| crystal | symmetry | system | theory | volume per atom [Å3/atom] | experiment |
|---|---|---|---|---|---|
| AuV8 | I4/mmm, #139 | +1% [001] uniaxial strain | MACE-MPA-0 (machine-learned potential) | 13.9 | - |
| tetragonal Mo2B | I4/mcm | -1.5% biaxial strain in the (100) plane | MACE-MPA-0 (machine-learned potential) | 11.8 | unstrained Mo2B (I4/mcm): volume 12.15 Å³/atom (diffraction) |
| BeCu2SiS4 | I-42m | - | r2SCAN | 16.6 | - |
| ordered Sr0.25Ca1.75Ni | P1, #1 | +3% equibiaxial strain in (100) | HSE06 | 31.5 | - |